Calculated properties

| Crystal | Symmetry | Case | Theory | Work function [eV] | observed |
|---|---|---|---|---|---|
| tetragonal Pt$_{2}$BaB$_{2}$ | I4/mmm | (102) surface plane | LDA | 4.1 | - |
| trigonal Pd$_{6}$Ti$_{3}$CaSr$_{2}$Sb$_{6}$ | P$\bar{3}$m1 | (11$\bar{2}$0) surface plane | r²SCAN | 4.1 | - |
| orthorhombic NiLaCaN$_{2}$ | Pnma | (210) surface plane | r²SCAN | 2.6 | - |
| ScGe3 | Pm-3m | (221) surface | r²SCAN | 4.2 | - |
| monoclinic Mn$_{2}$Li$_{2}$N$_{3}$ | C2/m | (31$\bar{1}$) surface plane | r²SCAN | 3.8 | - |
| omega-Zr | P6/mmm | (11-20) surface | r²SCAN+D4 | 4.2 | Zr (P63/mmc): work function 4.05 eV (photoelectric measurement) |
| tetragonal Th$_{2}$BiTe$_{3}$ | P$\bar{4}$m2 | (001) surface plane | r²SCAN+rVV10 | 3.7 | - |
| monoclinic SnPd$_{2}$Ca$_{2}$ | C2/c | (010) surface plane | r²SCAN | 3.5 | - |
| tetragonal Au$_{6}$Y$_{2}$Lu | I4/mmm | (116) surface plane | r²SCAN | 3.3 | - |
| cubic RhFe$_{3}$ | Fm$\bar{3}$m | (110) surface plane | r²SCAN | 4.7 | - |
| tetragonal ordered Hf$_{0.2}$Ti$_{0.8}$N | I4/m | (310) surface plane | r²SCAN | 2.6 | - |
| tetragonal Ti$_{4}$ScC$_{4}$O | P4$_{2}$/m | (130) surface plane | r²SCAN | 3.4 | - |
| rhombohedral nickel(III) oxide (Ni$_{2}$O$_{3}$) | R$\bar{3}$c | (01$\bar{1}$2) surface plane | r²SCAN | 5.6 | - |
| hexagonal Ti$_{4}$GeN$_{3}$ | P6$_{3}$/mmc | (10$\bar{1}$0) surface plane | r²SCAN | 3.1 | - |
| orthorhombic CdAu$_{2}$Cs$_{2}$ | Immm | (100) surface plane | r²SCAN+rVV10 | 1.8 | - |
| orthorhombic InCo$_{2}$Sc | Pmma | (001) surface plane | r²SCAN | 4.3 | - |
| ScAu3 | I4/mmm | (110) surface | r²SCAN | 4.4 | - |
| AgCd3 | P63/mmc | (11-20) surface | r²SCAN | 4.0 | - |
| monoclinic Sc$_{4}$Se$_{3}$S$_{2}$ | C2/m | (101) surface plane | r²SCAN+rVV10 | 3.6 | - |
| tetragonal Zn$_{2}$Ir | I4/mmm | (001) surface plane | r²SCAN | 3.7 | - |
| orthorhombic ZrY$_{3}$N$_{4}$ | Cmmm | (201) surface plane | r²SCAN | 1.8 | - |
| tetragonal WSi2 | I4/mmm | (001) surface | r²SCAN+rVV10 | 4.7 | WSi2 (I4/mmm): work function 4.7 eV (300 K) |
| cubic Ru$_{3}$Ge$_{4}$Sb$_{3}$ | Im$\bar{3}$m | (111) surface plane | r²SCAN | 4.5 | - |
| LiSc2O3 | Immm | (130) surface | r²SCAN | 2.1 | - |